1. In5Al2P2As5 [R3m], +1% uniaxial strain along [0001]: PBEsol average transverse strain -0.226 %
2. orthorhombic scandium lead niobium oxide (ScPb2NbO6) [Amm2, orthorhombic], biaxial ε_∥ = +1%, (100) plane: PBE maximum first-shell bond length around lead 2.461 Å, out-of-plane strain normal to (100) -0.672 %
3. Ru4GeSi3 [R3]: PBE atomic volume 13.7 A^3/atom
4. orthorhombic BaTeSe [Fmmm, orthorhombic], biaxial ε_∥ = +1%, (010) plane: PBEsol energy relative to the unstrained structure 1.595 meV atom⁻¹, average of the two in-plane principal stresses (tension taken as positive) 0.886 GPa
5. orthorhombic iron tantalum sulfide (FeTaS4) [Cmmm, orthorhombic], biaxial ε_∥ = +0.5%, (001) plane: PBE net magnetization 0.00 Bohr magnetons per atom
6. rhombohedral Mo2Zr2C3N [R-3m, rhombohedral]: LDA DOS within ~0.2 eV of E_F 0.371 states/eV per atom
7. Sn3GeSi2N8 [Pm], -1.5% biaxial strain in the (010) plane: PBEsol atomic volume 13.3 A^3/atom
8. monoclinic WMoS3Se [Cm, monoclinic], biaxial ε_∥ = -3%, (100) plane: PBE+D3(BJ) maximum first-shell bond length around tungsten 2.514 Å, out-of-plane strain normal to (100) 1.082 %
9. rhombohedral Cd2SSe [R3m, rhombohedral]: Stillinger-Weber (force field) atomic volume 26.2 A^3/atom
10. Ge7Si5 [P3m1], +1.5% biaxial strain in the (10-10) plane: PBE atomic volume 22.9 A^3/atom
11. cubic thallium iodide (TlI) [Fm-3m, cubic]: PBE m_h* (harmonic average over directions) 0.423 m0
12. rhombohedral copper cadmium zinc oxide (Cu2CdZn2O5) [R3m, rhombohedral]: MACE-MPA-0 (machine-learned potential) formation enthalpy -1.01 eV atom⁻¹
13. A15 Nb3Ge: PBE lattice constant a 5.160 Å, density ρ 8.493 g cm⁻³, average distance from each atom to its closest neighbor 2.656 Å [measured: a = 5.174 Å (A15), density 8.47 g/cm³ (β-W type, X-ray density)]
14. B20 CoSi [P213]: B3LYP computed minimum direct band gap 0.592 eV
15. Zn2STe [P-4m2]: PBE lowest Γ-point phonon frequency excluding acoustic modes (imaginary reported as negative) 66.23 cm^-1
16. tetragonal tungsten molybdenum oxide (WMoO6) [P4mm, tetragonal]: PBE atomic volume 14.4 A^3/atom
17. rhombohedral hafnium zirconium oxide (Hf2Zr3O10) [R-3m, rhombohedral], biaxial ε_∥ = +2%, (0001) plane: PBEsol out-of-plane strain normal to (0001) -2.324 %
18. 6H-SiC [P63mc], started as P63mc: PBEsol static dielectric constant 10.6 [measured: static permittivity 10 (6H, 300 K)]
19. monoclinic magnesium gallium aluminum oxide (Mg2GaAl3O8) [C2/m, monoclinic], -2.4% biaxial (100) strain at constant perpendicular cell length: PBE (remark: doubtful) m_h* (harmonic average over directions) 1.661 m0
20. tetragonal Co-Ga compound CoGa3 [P42/mnm, tetragonal]: PBE (remark: doubtful: the average over energy may be far from the value at the Fermi level itself, and can even change the other way) DOS within ~0.4 eV of E_F 0.391 states/eV per atom
21. cubic barium tin titanium oxide (Ba2SnTiO6) [Fm-3m, cubic], biaxial ε_∥ = -2%, (001) plane: PBE atomic volume 13.4 A^3/atom
22. AlNbO2Se2 [Cmmm]: PET-OMat-S (machine-learned potential) K_0 134 GPa
23. rhombohedral Cu3SbTe4 [R3m, rhombohedral], at a pressure of 1.5 GPa: r2SCAN DOS within ~0.2 eV of E_F 0.512 states/eV per atom
24. orthorhombic zirconium titanium molybdenum silicide (ZrTiMo2Si4) [Pmm2, orthorhombic]: PBE DOS within ~0.2 eV of E_F 0.648 states/eV per atom
25. orthorhombic Cd3PAs [Cmme, orthorhombic]: AM05 formation enthalpy 0.18 eV atom⁻¹
26. orthorhombic SiGe7 [Amm2, orthorhombic]: PET-MAD-S 1.6 (machine-learned potential) atomic volume 23.9 A^3/atom
27. rhombohedral VWCN [R3m, rhombohedral], ε_[0001] = -1%, uniaxial: r2SCAN DOS within ~0.2 eV of E_F 0.432 states/eV per atom, mean Fermi velocity ⟨v_F⟩ 4.576 10⁵ m/s, energy relative to the unstrained structure 1.226 meV atom⁻¹, σ (uniaxial, tension positive) -3.687 GPa
28. cubic copper nickel aluminum selenide (CuNi4AlSe8) [F-43m, cubic]: PBEsol formation enthalpy -0.34 eV atom⁻¹
29. triclinic La3Y3TaNbO14 [P1, triclinic], biaxial ε_∥ = +0.8%, (001) plane: SevenNet-0 (machine-learned potential) energy relative to the unstrained structure 1.149 meV atom⁻¹, average of the two in-plane principal stresses (tension taken as positive) 1.590 GPa
30. monoclinic tin manganese oxide (SnMn3O7) [P21/m, monoclinic]: PBE+U atomic volume 11.4 A^3/atom
31. rhombohedral AlF3, cell parameters taken from GaF3: PBEsol computed minimum direct band gap 7.178 eV [measured: unstrained AlF3 (R-3c): band gap 11.0 eV (approximate value)]
32. wurtzite ZnS [P63mc, hexagonal]: CHGNet 0.3.0 (machine-learned potential) K_0 67 GPa [measured: bulk modulus 80 GPa (energy-dispersive x-ray diffraction in a diamond anvil cell)]